With OFR2, we obtain for NbTi$_5$C$_2$N$_4$ in P3m1, trigonal an electronic density of states near the Fermi level (within about 0.4 eV) of 0.346 states/eV per atom.
With DFT (PBEsol), we obtain for Au$_8$Ni$_4$Ca in C2/m, monoclinic an electronic density of states near the Fermi level (within about 0.4 eV) of 0.758 states/eV per atom.
With DFT (PBEsol), we obtain for $\mathrm{Mg_{Li}}$ in RuLiO$_3$ in R$\bar{3}$c, rhombohedral (1 in every 8 substituted) (remark: doubtful: a missing or small moment may come from starting with too little spin, or none) an electronic density of states near the Fermi level (within about 0.4 eV) of 0.614 states/eV per atom.
Calculations on GaAgSc in P$\bar{6}$m2, hexagonal with DFT-LDA yield an electronic density of states near the Fermi level (within about 0.4 eV) of 0.668 states/eV per atom.
Calculations on $\mathrm{Ca_{Sr}}$ (site 2 of 2) in CuSr$_2$Si in R3m, rhombohedral (1 in every 26 substituted) with HSE06 hybrid DFT yield an electronic density of states near the Fermi level (within about 0.4 eV) of 0.528 states/eV per atom.
With r2SCAN meta-GGA, we obtain for ordered TiW$_{0.5}$Mo$_{0.5}$Te$_4$ in P$\bar{6}$m2, hexagonal an electronic density of states near the Fermi level (within about 0.4 eV) of 0.315 states/eV per atom.
Calculations on ScHfZr2 in Pnma with HSE06 hybrid DFT yield an electronic density of states near the Fermi level (within about 0.4 eV) of 0.650 states/eV per atom.
With r2SCAN+SOC, we obtain for a neutral N vacancy (next to 2 Ti and 4 Zr) in Zr3TiN4 in Cmmm (32-atom cell) an electronic density of states near the Fermi level (within about 0.4 eV) of 0.360 states/eV per atom.
Calculations on Pt$_4$Ti$_3$Si$_4$ in Immm, orthorhombic with LAK yield an electronic density of states near the Fermi level (within about 0.4 eV) of 0.448 states/eV per atom.
Calculations on Ge$_6$C in C2/m, monoclinic with r2SCAN+SOC yield an electronic density of states near the Fermi level (within about 0.4 eV) of 0.054 states/eV per atom.
With optB88-vdW, we obtain for $\mathrm{Y_{Ba}}$ in cubic perovskite NbBaO$_3$ in Pm$\bar{3}$m, cubic (1 in every 8 substituted) (remark: doubtful) an electronic density of states near the Fermi level (within about 0.4 eV) of 0.301 states/eV per atom.
With r2SCAN meta-GGA, we obtain for Cu substituting for Ni in Hf2Ni in I4/mcm (25% Cu) (remark: doubtful: the average over energy may be far from the value at the Fermi level itself, and can even change the other way) an electronic density of states near the Fermi level (within about 0.4 eV) of 1.021 states/eV per atom.
With GFN1-xTB (tight binding), we obtain for Ga substituting for Ta in TaSi4C5 in P3m1 (1 in 4) an electronic density of states near the Fermi level (within about 0.4 eV) of 0.184 states/eV per atom.
With optPBE-vdW, we obtain for $\mathrm{P_{N}}$ (next to 6 Ti) in TiVCN in R3m, rhombohedral (1 in every 8 substituted) an electronic density of states near the Fermi level (within about 0.4 eV) of 0.521 states/eV per atom.
With rSCAN, we obtain for BiSn$_2$Ga$_2$ in I4/mmm, tetragonal an electronic density of states near the Fermi level (within about 0.4 eV) of 0.520 states/eV per atom.
With DFT (PBEsol), we obtain for $\mathrm{Al_{Zr}}^{×}$ in Al$_4$Ta$_2$Zr in I4/mmm, tetragonal (calculated in a cell of 28 atoms) an electronic density of states near the Fermi level (within about 0.4 eV) of 0.446 states/eV per atom.
With DFT (PBEsol), we obtain for Mn$_3$Si$_2$Te$_6$ (manganese silicon telluride) in P$\bar{3}$1c, trigonal (remark: not the ground state; doubtful: the moment doesn't fit the electron count, so bands are partly filled on this k-mesh) an electronic density of states near the Fermi level (within about 0.4 eV) of 0.566 states/eV per atom, a spin polarization near the Fermi level of -12.73 % and a largest atomic spin magnetic moment of 3.998 Bohr magnetons. In experiments on it, the ordered moment is 4.2 μB (single crystal, for Mn, 4 K, single-crystal neutron diffraction).
With DFT-LDA, we obtain for AlPd$_6$Ta in P4/mmm, tetragonal an electronic density of states near the Fermi level (within about 0.4 eV) of 0.219 states/eV per atom.
Calculations on a neutral Ca vacancy in CaMo2O4 in Cmcm (42-atom cell) with HSE12 yield an electronic density of states near the Fermi level (within about 0.4 eV) of 0.152 states/eV per atom.
With DFT (PBEsol), we obtain for $\mathrm{Bi_{As}}$ in Cu$_3$AsS$_4$ in Pmn2$_1$, orthorhombic (1 in every 4 substituted) an electronic density of states near the Fermi level (within about 0.4 eV) of 0.379 states/eV per atom.
Calculations on C substituting for P (site 4 of 8) in Ta3Nb5P8 in Cm (1 in 16) with HSE06 hybrid DFT yield an electronic density of states near the Fermi level (within about 0.4 eV) of 0.184 states/eV per atom.
Calculations on $\mathrm{Ag_{Ir}}$ in fcc iridium in Fm$\bar{3}$m, cubic (3.7% Ag substitution) with r2SCAN meta-GGA yield an electronic density of states near the Fermi level (within about 0.4 eV) of 0.951 states/eV per atom.
Calculations on Cl substituting for S in Hf3SSe3Te2 in P3m1 (1 in 4) with r2SCAN+rVV10 yield an electronic density of states near the Fermi level (within about 0.4 eV) of 0.252 states/eV per atom.
With HSE06 hybrid DFT, we obtain for $\mathrm{v_{Nb}}^{×}$ (site 3 of 3) in Nb$_3$CN$_2$ in P$\bar{6}$m2, hexagonal (calculated in a cell of 48 atoms) an electronic density of states near the Fermi level (within about 0.4 eV) of 0.268 states/eV per atom.